Simulation summary

[PET-OMat-S+D3(BJ) (machine-learned potential)] HfZrSe4 in C2/m, +1.5% biaxial strain in the (100) plane (remark: without LO-TO splitting): highest zone-center phonon = 236 cm-1
[GFN1-xTB (tight binding)] ordered InAs0.5P0.5 in P-4m2, +2% uniaxial strain along [001], other dimensions held (remark: without LO-TO splitting): highest zone-center phonon = 315 cm-1
[PBEsol] CdAg in Pm-3m (remark: without LO-TO splitting): highest zone-center phonon = 139 cm-1
[PET-MAD-S 1.6 (machine-learned potential)] Sr2MoWO8 in I-4 (remark: without LO-TO splitting): highest zone-center phonon = 912 cm-1
[GFN1-xTB (tight binding)] Al3P2As in P3m1 (remark: without LO-TO splitting): highest zone-center phonon = 414 cm-1
[PET-OMAD-S (machine-learned potential)] MoTe6W2, two-dimensional (2D) nanosheet (remark: without LO-TO splitting): highest zone-center phonon = 283 cm-1
[PBE] TiSi in Fm-3m (remark: without LO-TO splitting): highest zone-center phonon = 395 cm-1
[PBE] zircon-type LuO4V in I4_1/amd (remark: without LO-TO splitting): highest zone-center phonon = 885 cm-1 [experimental value: highest zone-centre phonon = 899 cm⁻¹ (Raman)]
[r2SCAN] hcp Sc in P6_3/mmc (remark: without LO-TO splitting): highest zone-center phonon = 237 cm-1 [experimental value: highest zone-centre phonon = 230.5 cm⁻¹ (inelastic neutron scattering)]
[PET-OMat-S (machine-learned potential)] Rb2Ge2Cl3I3 in Pmmm (remark: without LO-TO splitting): highest zone-center phonon = 145 cm-1
[PBE+D3(BJ)] AsIPbSr in Pmm2 (remark: without LO-TO splitting): highest zone-center phonon = 178 cm-1
[PBEsol] cubic CaZrO3 in Pm-3m (remark: without LO-TO splitting): highest zone-center phonon = 612 cm-1